Calculated properties

PBEsol run on fluorite-type CoSi₂ in Fm3̄m, #225, +2% uniaxial strain along [110], other dimensions held finished: electrical resistivity at 300 K = 9.9 uOhm cm; vs lab value: unstrained CoSi2 (Fm-3m): resistivity 24 μΩ cm
PBEsol run on TiTaCN in P4/mmm, #123 finished: electrical resistivity at 300 K = 17.5 uOhm cm
PBEsol run on D022 NbPd₃ finished: electrical resistivity at 300 K = 12.6 uOhm cm
r2SCAN run on Zr₂Ni in I4/mcm, #140 finished: electrical resistivity at 300 K = 83.5 uOhm cm
r2SCAN run on delta-AuSn finished: electrical resistivity at 300 K = 12.0 uOhm cm; vs lab value: resistivity 11.1 μΩ cm (298 K)
r2SCAN run on CsCl-type TiRu, at 4.5 GPa finished: electrical resistivity at 300 K = 5.0 uOhm cm
r2SCAN run on TaMoN in R3m, #160 finished: electrical resistivity at 300 K = 49.8 uOhm cm
r2SCAN run on phi-AgIn₂ in I4/mcm, #140, at 4 GPa finished: electrical resistivity at 300 K = 10.2 uOhm cm
r2SCAN run on B1 YAs, -4.5% biaxial strain in the (001) plane finished: electrical resistivity at 300 K = 22.6 uOhm cm
r2SCAN run on Pd, +3.38% shear strain between [110] and [001] finished: electrical resistivity at 300 K = 9.4 uOhm cm; vs lab value: unstrained Pd (Fm-3m): resistivity 10.8 μΩ cm (293 K)
r2SCAN run on blue gold (AuIn₂) finished: electrical resistivity at 300 K = 7.9 uOhm cm; vs lab value: resistivity 6.3 μΩ cm (273 K)
r2SCAN run on beta-LiAl in Fd-3m finished: electrical resistivity at 300 K = 39.3 uOhm cm; vs lab value: resistivity 21 μΩ cm (295 K)